DFT results

- KNO [Cmce]: r2SCANh net magnetization 0.00 μB/atom
- Cu(NO3)2 [P21/c]: r2SCAN+rVV10 V/N 11.6 Å3/atom [expt.: Cu(NO3)2 (Pmn21): volume = 12.92 Å³/atom (diffraction)]
- TcN [P63/mmc]: r²SCAN ΔE_f 0.01 eV per atom
- KOs2O5(OH) [Cc]: r2SCAN+rVV10 calculated density 6.41 g/cc, energy relative to the most stable decomposition products 41 meV/atom, E_coh 5.03 eV per atom
- CrReF6 [P-1]: r2SCAN+U net magnetization 0.12 μB/atom
- RbIF6 [Fm-3m]: HSE06 ΔE_f -1.91 eV per atom
- PbEu2I6 [R-3m]: r2SCAN+rVV10 calculated density 5.44 g/cc, energy relative to the most stable decomposition products 8 meV/atom, E_coh 3.32 eV per atom
- ScCr2NbS6 [R-3]: r2SCAN+rVV10 ΔE_f -1.34 eV per atom
- SrAlPbH [P3m1]: a fit to the RPA's screening (on r2SCAN's bands) screening wave vector 1.14 Å⁻¹
- Mn2Co2RhSb [P-3m1], double counting: fixed, kelvin: 600: PBEsol+DMFT at 600 K with a fixed double counting, paramagnetic energy gap from paramagnetic DMFT 0.0 eV, largest dynamically screened local magnetic moment along a single axis in the paramagnetic phase (DMFT) 3.7 μ_B, maximum DMFT instantaneous local moment √⟨m_z²⟩ 3.86 μ_B
- D019 WIr3: GGA-PBE V/N 14.7 Å3/atom [expt.: volume = 14.35 Å³/atom (diffraction)]
- LiAlH4 [P21/c]: r²SCAN calculated density 1.24 g/cc, energy relative to the most stable decomposition products -8 meV/atom, E_coh 2.65 eV per atom [expt.: LiAlH4 (monoclinic, P21/c): density = 0.917 g/cm³]
- Cr3O4 [P-1]: HSE06 theoretical E_g (direct) 4.00 eV, calculated density 4.82 g/cc
- Rb2MnF5 [P4/mmm]: r2SCAN+U+rVV10 maximum atomic magnetic moment μ_max 3.28 μ_B, J_s 0.00 T, energy by which FM order is favored over the best competing order -45 meV per magnetic atom [expt.: ordered moment = 3.3 μB (for Mn, neutron powder diffraction)]
- Y3BiSe6 [P21/m]: HSE06 theoretical energy gap 1.61 eV
- WCrP2 [P63/mmc]: r²SCAN shear modulus of elasticity 111.9 GPa, elastic modulus (E) 265 GPa
- (P4S4)(NH3)2 [P1]: HSE06 theoretical energy gap 3.22 eV
- LaRhSe [P213]: r2SCAN+rVV10 theoretical E_g (direct) 0.51 eV
- RuReBr2Cl4 [C2/m]: r²SCAN calculated density 4.51 g/cc, energy relative to the most stable decomposition products 62 meV/atom, E_coh 3.36 eV per atom
- HfS3 [P21/m]: r2SCAN+D4 net magnetization 0.00 μB/atom
- Mn2CrCl6 [C2/m]: r2SCAN+U spin polarisation of the current along its most favourable direction 0.0 %, largest altermagnetic splitting between spin-up and spin-down bands 0.00 eV, avg. altermagnetic splitting ΔE_avg 0.000 eV
- EuAg [Pnma]: GGA-PBE calculated density 7.37 g/cc, energy relative to the most stable decomposition products -27 meV/atom, E_coh 2.56 eV per atom, Fermi-level density of states 0.84 per eV per atom
- MnCoCuSn [F-43m]: r²SCAN V/N 14.3 Å3/atom
- BaYCuSe3 [Cmcm], gap: HSE06, wavelength: 589, thickness: 500: r2SCAN with independent particles and HSE06's gap, where absorption reaches 1 per μm (remark: by direct transitions alone, 0.70 eV above the indirect gap) E(α = 1 μm⁻¹) 2.51 eV
- UMoO4 [P2/c]: r2SCAN+rVV10 maximum atomic magnetic moment μ_max 1.49 μ_B, J_s 0.60 T, energy by which FM order is favored over the best competing order 39 meV per magnetic atom
- SrRu2Ge2 [I4/mmm]: GGA-PBE net magnetization 0.00 μB/atom
- Li4VO2F3 [P63/mmc]: HSE06 theoretical energy gap 1.55 eV
- CaCd(CO3)2 [P-6]: HSE06 theoretical E_g (direct) 5.46 eV, calculated density 3.68 g/cc, energy relative to the most stable decomposition products 48 meV/atom
- Cs3Ag2AuBi2 [C2/m]: GGA-PBE calculated density 6.28 g/cc, energy relative to the most stable decomposition products 1 meV/atom, E_coh 2.24 eV per atom
- hexagonal Na3P: HSE06 theoretical E_g (direct) 1.16 eV
- Th3MnSb4N2 [P4/nmm]: r²SCAN V/N 24.5 Å3/atom
- Li3Co2(PO4)(P2O7) [P1], element: Li: r2SCAN+U average binding energy of the Li atoms 4.59 eV per atom, average voltage for complete lithium deintercalation 4.59 V, volume change upon lithium uptake relative to the lithium-free structure 10.3 %, energy above the convex hull of competing phases for the host emptied of all lithium 89 meV/atom, energy per unit mass of cathode active material vs. Li 905 Wh/kg